First-principles data

rhombohedral Zn2C2Co3Ni3 (R-3m), (1,1) superlattice by r2SCAN meta-GGA -> average DOS within approximately ±0.4 eV of the Fermi level 0.678 states/eV per atom
monoclinic HfZrTi2Si2Ge2 (Pm), (1,1) superlattice by GGA-PBEsol -> average DOS within approximately ±0.4 eV of the Fermi level 0.369 states/eV per atom
hexagonal CoIr (P-6m2), (3,3) superlattice by GGA-PBEsol -> average DOS within approximately ±0.4 eV of the Fermi level 1.129 states/eV per atom, spin polarization near the Fermi level -12.71 %, maximum spin magnetic moment on a single atom 1.700 μB, isotropically averaged Drude plasma energy 6.247 eV, in-plane Drude plasma frequency 6.747 eV, intraband plasma energy for polarisation parallel to the c axis 5.103 eV
monoclinic HfTiSiGe (Pm) by GGA-PBE -> average DOS within approximately ±0.4 eV of the Fermi level 0.378 states/eV per atom
trigonal Hf2S2TeSe (P3m1) by r2SCAN meta-GGA -> average DOS within approximately ±0.4 eV of the Fermi level 0.136 states/eV per atom
trigonal ordered Ge0.75Sn0.25 (P3m1) by rSCAN -> average DOS within approximately ±0.4 eV of the Fermi level 0.080 states/eV per atom
HfZrCN (P3m1) by vdW-DF-cx -> average DOS within approximately ±0.4 eV of the Fermi level 0.322 states/eV per atom
fluorite-type CoSi2 (Fm-3m) by DFT-LDA -> average DOS within approximately ±0.4 eV of the Fermi level 0.350 states/eV per atom
NbWS2Te2 (R3m), 1 + 1 superlattice by r2SCAN+rVV10 (remark: doubtful) -> average DOS within approximately ±0.4 eV of the Fermi level 0.420 states/eV per atom
tetragonal CoNiSi2Ge2 (P4mm), (1,1) superlattice by GGA-PBE -> average DOS within approximately ±0.4 eV of the Fermi level 0.269 states/eV per atom
monoclinic Ga4N2AsP (Pm), (1,1) superlattice by r2SCAN meta-GGA -> average DOS within approximately ±0.4 eV of the Fermi level 0.048 states/eV per atom
ZrTiSi2 (P21/m) by r2SCAN meta-GGA -> average DOS within approximately ±0.4 eV of the Fermi level 0.349 states/eV per atom
monoclinic PdPtGeSi (Pc), (2,2) superlattice by r2SCAN meta-GGA -> average DOS within approximately ±0.4 eV of the Fermi level 0.269 states/eV per atom
hexagonal SrEuTl4 (P-6m2), (1,1) superlattice by GGA-PBEsol (remark: doubtful) -> average DOS within approximately ±0.4 eV of the Fermi level 0.857 states/eV per atom, spin polarization near the Fermi level 62.76 %
TmFe2Ge2 (I4/mmm) by GGA-PBEsol (remark: doubtful) -> average DOS within approximately ±0.4 eV of the Fermi level 2.409 states/eV per atom, spin polarization near the Fermi level -77.37 %
TaNbC2 (P-6m2) by GGA-PBEsol -> average DOS within approximately ±0.4 eV of the Fermi level 0.417 states/eV per atom
monoclinic NbMoS4 (Cm) by GFN1-xTB (tight binding) (remark: doubtful: it relaxed to a cell whose proportions differ from the given one's by over 8%) -> average DOS within approximately ±0.4 eV of the Fermi level 0.585 states/eV per atom
tetragonal Li4In2SbAs (P4/mmm), (1,1) superlattice by revPBE (remark: doubtful) -> average DOS within approximately ±0.4 eV of the Fermi level 0.279 states/eV per atom
orthorhombic ZrSnS4 (Cmmm) by GGA-PBEsol -> average DOS within approximately ±0.4 eV of the Fermi level 0.122 states/eV per atom
NaCl-type AlP by SCAN -> average DOS within approximately ±0.4 eV of the Fermi level 0.267 states/eV per atom
TiN by GGA-PBE -> average DOS within approximately ±0.4 eV of the Fermi level 0.423 states/eV per atom
tetragonal LaPd2GaSb (P4/nmm), (1,1) superlattice by GGA-PBE -> average DOS within approximately ±0.4 eV of the Fermi level 0.510 states/eV per atom
orthorhombic TaVNb2N4 (Pmm2), (1,1) superlattice by SCAN -> average DOS within approximately ±0.4 eV of the Fermi level 0.112 states/eV per atom
TaNb5C3N3 (P31m), 1 + 1 superlattice by PW91 -> average DOS within approximately ±0.4 eV of the Fermi level 0.406 states/eV per atom
tetragonal Fe2Ni2Co (P4/m), (1,1) superlattice by WC (remark: doubtful: the average over energy may be far from the value at the Fermi level itself, and can even change the other way) -> average DOS within approximately ±0.4 eV of the Fermi level 0.942 states/eV per atom, spin polarization near the Fermi level -32.82 %
monoclinic Zr2TaTiSi4 (Pm), (2,2) superlattice by vdW-DF-cx -> average DOS within approximately ±0.4 eV of the Fermi level 0.406 states/eV per atom
hexagonal LuZr (P-6m2), (1,1) superlattice by PBEsol+SOC -> average DOS within approximately ±0.4 eV of the Fermi level 1.311 states/eV per atom
hexagonal Ni2SnBi (P-6m2), (3,3) superlattice by optB88-vdW -> average DOS within approximately ±0.4 eV of the Fermi level 0.561 states/eV per atom
orthorhombic ordered Ba1.5Sr0.5Sb (Immm) by optB88-vdW -> average DOS within approximately ±0.4 eV of the Fermi level 0.442 states/eV per atom, G_VRH 15.33 GPa, modulus of elasticity (Hill average) 38.57 GPa, Γ-point frequency of the computational cell's topmost phonon branch 116.0 cm⁻¹
InAlGaN2Sb (Cm), 1 + 1 superlattice by PW91 -> average DOS within approximately ±0.4 eV of the Fermi level 0.183 states/eV per atom
orthorhombic Mg2Cu2SnSb (Pmn21), (2,2) superlattice by r2SCAN meta-GGA -> average DOS within approximately ±0.4 eV of the Fermi level 0.249 states/eV per atom
Ni by GGA-PBEsol -> average DOS within approximately ±0.4 eV of the Fermi level 1.561 states/eV per atom, spin polarization near the Fermi level -69.76 %, maximum spin magnetic moment on a single atom 0.673 μB [lab value: ordered moment = 0.62 μB (for Ni, neutron scattering)]